monoclinic MnFeGaAs (P21), biaxial ε_∥ = +1.5%, (010) plane | DFT-LDA | cell volume per atom: 13 Å³/atom
rhombohedral Y2MgP2Br2 (R3m) | r2SCAN meta-GGA | cell volume per atom: 29 Å³/atom
orthorhombic SnMoO5 (Amm2), P = 5 GPa | DFT (PBEsol) | cell volume per atom: 14 Å³/atom
tetragonal ZrHfN2 (P4/mmm) | optB88-vdW | cell volume per atom: 12 Å³/atom
zincblende aluminum arsenide, biaxial ε_∥ = -3%, (110) plane | GFN1-xTB (tight binding) | cell volume per atom: 21 Å³/atom; vs observed: unstrained AlAs (F-43m): volume 22.67 Å³/atom (diffraction)
hexagonal Cd2SSe (P-6m2), biaxial ε_∥ = +1.2%, (0001) plane | DFT (PBEsol) | cell volume per atom: 22 Å³/atom
trigonal InGa2Sb3 (P3m1) | DFT (PBE) | cell volume per atom: 32 Å³/atom
ScGe2InTe5 (P3m1), at 2 GPa | optB88-vdW | cell volume per atom: 29 Å³/atom
rhombohedral Co3PdSi4 (R3) | GFN1-xTB (tight binding) | cell volume per atom: 12 Å³/atom
orthorhombic Sn2Si (Imma), +1% uniaxial strain parallel to [010] | GFN1-xTB (tight binding) | cell volume per atom: 29 Å³/atom
hexagonal MoNbSe4 (P-6m2), P = 4 GPa | GFN1-xTB (tight binding) | cell volume per atom: 18 Å³/atom
orthorhombic aluminum thiophosphate (I222) | rev-vdW-DF2 | cell volume per atom: 24 Å³/atom; vs observed: AlPS4 (P222): volume 23.99 Å³/atom (diffraction)